DFT results

Q: What does DFT (r2SCAN) give for TiSn2O4 in P42/mbc?
A: The average volume per atom is 15.4 Å³ per atom.

Q: What does an index that was given by hand give for chalcopyrite LiInTe2 (gap: HSE06, wavelength: 248, period: 100, width: 30, height: 150) (remark: with an index that was given by hand)?
A: The polarization extinction ratio (PER) of the wire grid at 248 nm is 57.4 dB, the wire-grid transmission for the passed polarisation at 248 nm is 41 %, the index of refraction of the film at 248 nm is 2.76 and the Im(ñ) of the film at 248 nm is 1.56.

Task: estimate the r²SCAN, static, by perturbation theory result for B11 Be5 F1 La4 O27 in P1.
Answer: maximum co-polarised NLO coefficient d in the static limit 2.12 pm/V and powder average of the second-order non-linear coefficient d at zero frequency 1.35 pm/V

Q: What does DFT (r2SCAN) give for Ga2 Mg3 P4 in Pbam?
A: The magnetic moment is 0.00 μB/atom.

Task: estimate the hybrid DFT (HSE06) result for Ba2 O16 Zr7 in R-3.
Answer: computed VBM–CBM gap 5.43 eV

Task: estimate the DFT (r2SCAN) result for Be2 C1 Ga1 Ta3 in F-43m.
Answer: formation enthalpy -0.37 eV/atom

Task: estimate the r²SCAN+rVV10 result for Ge2 O6 Sb1 in P4_2/mnm.
Answer: ρ_calc 6.31 g/cm^3, formation energy ΔE_cp relative to the most competing phases 184 meV per atom, cohesive energy (E_coh) 4.72 eV/atom and density of states at the Fermi energy 0.20 per eV per atom

Task: estimate the HSE06, without spin-orbit coupling result for KSiB3 in R-3m (wavelength: 355, thickness: 2000, diameter: 50, bias: 3, gap: HSE06, bands: semilocal).
Answer: computed photodiode band gap 3.21 eV

Task: estimate the r²SCAN+U with independent particles and r²SCAN+U's gap result for SrMnO3 in Pm-3m.
Answer: variation of the optical absorption onset with polarisation 0.00 eV, ε_∞ (IPA) 8.76, α(589 nm) 31.60 per μm and theoretical maximum solar cell efficiency for a film 50 nm thick 14.7 %
In experiments on SrMnO3 (Pm-3m), the electronic permittivity is 7.6 (cubic perovskite, ceramic, 300 K, infrared reflectivity above the phonon frequencies).

Q: What does DFT (r2SCAN) give for C1 N6 Nb1 Ti6 in R3m?
A: The shear elastic modulus is 199 GPa and the elastic modulus is 487 GPa.

Task: estimate the Boltzmann equation in r²SCAN result for B1 Nb1 O4 in I4_1/amd (temperature: 300).
Answer: average κ_L at room temperature (BTE, r2SCAN) 38.40 W/m·K, lattice thermal conductivity along the least conductive direction at room temperature (r2SCAN) 34.5 W/m·K, max/min LTC anisotropy at room temperature (DFT-r2SCAN + BTE) 1.34, mean relative phonon linewidth at room temperature (BTE, r2SCAN) 0.65 % and wave-like tunneling fraction of the lattice thermal conductivity at room temperature from the Boltzmann transport equation with r2SCAN 1.22 %

Task: estimate the hybrid DFT (HSE06) result for O9 Ta2 Ti2 in Pmmn.
Answer: computed minimum direct energy gap 4.92 eV

Q: What does r²SCAN+rVV10 give for Na2ScIn3Te6 in R-3m?
A: The formation enthalpy is -0.84 eV/atom.

Q: What does DFT (r2SCAN) give for Nb1 O2 in I4_1/amd?
A: The formation enthalpy is -2.72 eV/atom.
In the lab, Nb1 O2 (I41/a) shows a formation enthalpy of -795 kJ/mol (298 K).

Q: What does r²SCANh give for Cu3 Na6 O12 Sn1 Ti2 in C2/m?
A: The formation enthalpy is -1.98 eV/atom.

Q: What does DFT (r2SCAN) give for Cs4 O4 Ti1 in P-1?
A: The incompressibility is 27 GPa.

Task: estimate the r²SCAN+U result for Fe1 O8 V3 in Amm2.
Answer: magnetic moment 0.00 μB/atom

Q: What does r²SCAN, quasi-harmonic to first order give for Dy1 Mg6 Yb1 in P4/mmm?
A: The r2SCAN-calculated average linear thermal expansivity at room temperature is 19.3 ppm/°C, the average Grüneisen parameter at room temperature (r2SCAN) is 1.37 and the (∂P/∂T)_V at room temperature (r2SCAN) is 2.20 MPa/K.

Q: What does r²SCANh give for Ca7(CN2)3F8 in R-3m?
A: The magnetic moment is 0.00 μB/atom.

Task: estimate the HSE06 with spin-orbit coupling result for Se3 Te3 in R-3.
Answer: E_g,dir − E_g (HSE06+SOC) 0.06 eV and HSE06 band gap reduction due to spin-orbit coupling 0.06 eV

Q: What does HSEsol, of the electrons alone, at long wavelengths give for O6 Ti1 V2 in Amm2?
A: The refr. index is 2.608 and the Δn is 0.104.

Task: estimate the r²SCAN+U result for Ag3 Au1 Cu8 O6 in C2/m.
Answer: ρ_calc 7.14 g/cm^3 and formation energy ΔE_cp relative to the most competing phases 110 meV per atom

Q: What does r²SCAN+rVV10 give for As5 Br4 Ga5 H5 I1 in Cm?
A: The formation enthalpy is -0.40 eV/atom.

Q: What does DFT (r2SCAN) give for Al1 Ca1 Ga2 N3 O1 in P3m1?
A: The formation enthalpy is -1.46 eV/atom.

Task: estimate the DFT (r2SCAN) result for CoS in F-43m (temperature: 300).
Answer: four-phonon (4ph) share of scattering among the phonons responsible for heat transport at room temperature from the Peierls–Boltzmann equation in r2SCAN 19.0 % and κ-weighted median phonon MFP (r2SCAN, BTE, 300 K) 385.6 nm

Q: What does Meep, on r²SCAN+U with the gap of HSE06 give for Ir1 La2 Ni1 O6 in P2_1/c?
A: The polarization extinction ratio (PER) of the wire grid at 248 nm is 6.9 dB and the wire-grid transmission for the passed polarisation at 248 nm is 78 %.

Q: What does hybrid DFT (HSE06) give for Pt1 Se1 in P4_2/mmc?
A: The computed minimum direct energy gap is 1.26 eV and the computed band gap in the presence of spin-orbit coupling is 1.07 eV.

Task: estimate the r²SCAN+U result for MnPtO4 in P21212.
Answer: ρ_calc 8.69 g/cm^3 and formation energy ΔE_cp relative to the most competing phases 9 meV per atom

Task: estimate the r²SCAN+rVV10 result for a (130)-oriented surface of Ga2 Te5 in Cmc2_1.
Answer: surface energy per unit area 0.39 J m-2

Task: estimate the r²SCAN with the gap of HSE06, with independent particles result for WSi2N4 in P63/mmc.
Answer: Im(ñ) of the film at 248 nm 1.06 and index of refraction of the film at 248 nm 2.80

Q: What does r²SCAN, harmonic give for HfTaN in P3m1?
A: The softest optical mode frequency at the Γ point (r2SCAN, negative for an unstable mode) is 109 cm-1, the maximum Γ-point phonon frequency ω_max (r²SCAN, no non-analytic term correction) is 530 cm-1, the lowest r2SCAN vibrational frequency among modes that double the unit cell (negative for an imaginary mode) is 75 cm-1, the frequency of the leading phonon instability in r²SCAN (negative, 0 if no mode is unstable) is 0 cm-1, the phonon cutoff frequency from r2SCAN is 563 cm-1 and the mean phonon wavenumber at the r²SCAN level is 273 cm-1.

Q: What does DFT (PBEsol) give for F3 O3 Ta2 in I2_13?
A: The average volume per atom is 15.5 Å³ per atom.